Simulation summary

alpha-LiAlO<sub>2</sub> (R-3m), +0.75% biaxial strain in the (0001) plane
functional: PBE+D4
average volume per atom: 8.2 Å³ per atom
observed: unstrained LiAlO2 (P41212): volume = 10.52 Å³/atom (diffraction)

BiTeCl (P6<sub>3</sub>mc)
functional: HSE06@PBE
theoretical minimum direct band gap: 1.716 eV
observed: band gap = 0.77 eV (an absorption edge that doping may raise slightly, at 5 K, by infrared transmission, on thin flakes)

InBN<sub>2</sub> (P-62m)
functional: LDA
theoretical energy band gap: 0.82 eV

ordered InAs<sub>0.25</sub>P<sub>0.75</sub> (Pm)
functional: PET-OMAD-S (machine-learned potential)
average volume per atom: 26.1 Å³ per atom

InGaAl2O6 (R3), +2.4% biaxial strain in the (0001) plane
functional: PBE
average volume per atom: 10.4 Å³ per atom

MgSn<sub>5</sub>O<sub>6</sub> (Cm), at 9 GPa
functional: PBE+D3
theoretical energy band gap: 0.00 eV

ZnSn<sub>3</sub>O<sub>4</sub> (Pmm2), at 4.5 GPa
functional: r2SCAN+D3(BJ)
average volume per atom: 15.3 Å³ per atom

2H-SiC (P63mc), started as wurtzite
functional: GFN1-xTB (tight binding)
total energy with respect to the P3m1 structure: 28.68 meV atom⁻¹